DFT results

Ga1 In1 S2 (P2$_1$/m, #11), +0.8% biaxial strain in the (010) plane | r2SCANh | calculated minimum direct band gap 2.083 eV
Br4 Cs2 In1 Na1 (P2/m, #10), on the lattice of Cs2NaInI4 | DFT-HSE06 | calculated minimum direct band gap 4.087 eV
Ga1 N2 Sc1 (Pmm2, #25), on the lattice of ScInN2 | DFT-r2SCAN | calculated minimum direct band gap 1.140 eV
LiIn2SbTe2 (I-4m2), +1.5% biaxial strain in the (110) plane | DFT-HSE06 | calculated minimum direct band gap 1.040 eV | strain-induced change in total energy 1.824 meV atom⁻¹ | ⟨σ$_∥$⟩ (tension positive) 0.569 GPa
K1 N1 O3 (Pmmn, #59) | DSH | calculated minimum direct band gap 9.020 eV
Al1 As2 In2 P1 (P3m1, #156) | vdW-DF-C09 | calculated minimum direct band gap 0.537 eV
Mg1 O3 Zn2 (I$\bar{4}$m2, #119) | LDA (VWN) | calculated minimum direct band gap 1.432 eV; vs expt.: Mg1 O3 Zn2 (alloy, P63mc): band gap = 3.99 eV (film, optical transmission)
Al1 Ga3 In2 Sb6 (P3m1, #156) | sX-LDA (remark: doubtful: the gap is so narrow that the bands may be crossed or inverted) | calculated minimum direct band gap 0.055 eV